Computed values

## Hf2RuC (P63/mmc)
MACE-MPA-0 (machine-learned potential) results
heat of formation: -0.64 eV per atom

## Rb2PtGe2 (P-3m1)
PBEsol results
heat of formation: 0.00 eV per atom

## AuCu3-type ScIn3
PBEsol results
heat of formation: -0.37 eV per atom

## Ti3HfCN3 (P4mm)
SevenNet-l3i5 (machine-learned potential) results
heat of formation: -1.58 eV per atom

## ZrVC2 (P4/mmm)
r2SCAN results
heat of formation: -0.59 eV per atom

## B2 YIr
PBEsol results
heat of formation: -0.78 eV per atom
measured: formation enthalpy = -132 kJ/mol, or -0.683 eV/atom (powder, direct synthesis calorimetry at 1473 K)

## Sc2GaC2 (I4/mmm)
PBEsol results
heat of formation: -0.43 eV per atom

## Hf2ZrC2N (I4mm)
PBEsol results
heat of formation: -1.36 eV per atom

## marcasite iron disulfide (Pnnm)
rSCAN results
remark: doubtful: it includes the strain energy of another functional's geometry
heat of formation: -0.52 eV per atom
measured: formation enthalpy = -169.45 kJ/mol (marcasite, 298.15 K)

## CdAuSn (P63/mmc)
LDA results
remark: doubtful: it includes the strain energy of another functional's geometry
heat of formation: -0.01 eV per atom

## antiperovskite Sc3InC (Pm-3m)
r2SCAN results
remark: doubtful: it includes the strain energy of another functional's geometry
heat of formation: -0.86 eV per atom

## TiW2 (P-3m1)
PBE results
heat of formation: -0.05 eV per atom

## ZrPt3 (P63/mmc)
PW91 results
heat of formation: -1.03 eV per atom

## Sr5Pb3 (I4/mmm)
SCAN results
remark: doubtful: it includes the strain energy of another functional's geometry
heat of formation: -0.50 eV per atom

## NbZr2CN2 (I4mm)
r2SCAN results
remark: doubtful: it includes the strain energy of another functional's geometry
heat of formation: -1.45 eV per atom

## AlB2 (aluminum diboride) (P6/mmm)
SevenNet-0 (machine-learned potential) results
heat of formation: -0.07 eV per atom
measured: formation enthalpy = -67 kJ/mol (hexagonal)

## RuIrCuAl (P4mm)
PBE results
heat of formation: -0.18 eV per atom

## InAuPdSn (P3m1)
SevenNet-0 (machine-learned potential) results
heat of formation: -0.38 eV per atom

## Ta2NbCN2 (P3m1)
PBEsol results
heat of formation: -1.00 eV per atom

## Li6BiSb (Pmmn), 2 + 2 superlattice
MS2 results
remark: doubtful: it includes the strain energy of another functional's geometry
heat of formation: -0.60 eV per atom

## TaSiC2 (P-4m2)
optB88-vdW results
remark: doubtful: it includes the strain energy of another functional's geometry
heat of formation: -0.08 eV per atom

## NbPt (P63/mmc)
PW91 results
heat of formation: -0.14 eV per atom

## Hf3TiC4 (Pm-3m)
PET-OMAD-S (machine-learned potential) results
heat of formation: -0.95 eV per atom

## B2 LiAg
LDA results
heat of formation: -0.20 eV per atom

## VMoC (I-4m2)
r2SCAN results
heat of formation: -0.26 eV per atom

## WVN (P4/nmm)
PBEsol results
heat of formation: -0.47 eV per atom

## Y2ScInN4 (R-3m)
PET-OMAD-S (machine-learned potential) results
heat of formation: -1.40 eV per atom

## NbAlC (P4/nmm)
PBEsol results
heat of formation: -0.28 eV per atom

## Hg2SSe (P3m1)
revTPSS results
remark: doubtful: it includes the strain energy of another functional's geometry
heat of formation: -0.10 eV per atom

## CaSn2Sb2 (P-3m1)
PET-OMat-S (machine-learned potential) results
heat of formation: -0.26 eV per atom

## MoTaC2 (P-3m1)
PBEsol results
heat of formation: -0.13 eV per atom

## W2CoNi (Pmmm)
PBEsol results
heat of formation: 0.02 eV per atom